First-principles data

Q: What does PBE+D3(BJ) give for a 2D sheet of ordered Hf0.8Zr0.2S2 (C2/m) (1 ML)?
A: The E_vac − E_VBM is 6.36 eV.

Task: estimate the r2SCAN result for the InGa3As2Sb2 (11-20) surface (P3m1) (8.6 Å slab).
Answer: E_vac − E_VBM 5.10 eV

Q: What does PBE+D3(BJ) give for a sheet of As2Se3 (C2/m) (1 layer)?
A: The E_vac − E_VBM is 5.11 eV.

In the lab, SnS2 (2H polytype, hexagonal layered, P-3m1) shows an ionisation energy of 6.44 eV (single crystal, (001) face, 300 K, XPS valence band and secondary electron cut-off).
Q: What does PBE give for the (001) surface plane of tin(IV) sulfide (SnS2) (Fd-3m) (5.2 Å slab)?
A: The E_vac − E_VBM is 5.88 eV.

Task: estimate the HSE06@PBE result for the SrPbTe2 (11-20) surface (R-3m) (9.4 Å slab).
Answer: E_vac − E_VBM 4.97 eV

Q: What does r2SCAN give for the Si_Sb defect in a sheet of BiSbSe2Te (site fraction 1/7) (remark: doubtful)?
A: The E_vac − E_VBM is 4.91 eV.

Q: What does HSE06@PBE give for a 2D sheet of boron nitride (BN) (Fmm2) (4-layer slab)?
A: The E_vac − E_VBM is 6.50 eV.

Task: estimate the PBE result for the (11-20) surface of MgCdZn2S4 (P3m1) (3.9 Å film).
Answer: E_vac − E_VBM 6.41 eV

Task: estimate the PBE+D4 result for the 2H-copper indium oxide (11-20) surface (6.6 Å slab).
Answer: E_vac − E_VBM 4.60 eV

Q: What does HSE06 give for the (11-20) surface of Sn2GeSi (R3m) (8.7 Å film, hydrogen-capped)?
A: The E_vac − E_VBM is 4.96 eV.

Q: What does PBEsol give for the (11-20) surface of Pb3S2Se (P-3m1) (4.3 Å film)?
A: The E_vac − E_VBM is 4.83 eV.

Q: What does r2SCAN+D3(BJ) give for the ordered Hg0.8Zn0.2S (11-20) surface (R3m) (8.3 Å slab)?
A: The E_vac − E_VBM is 5.95 eV.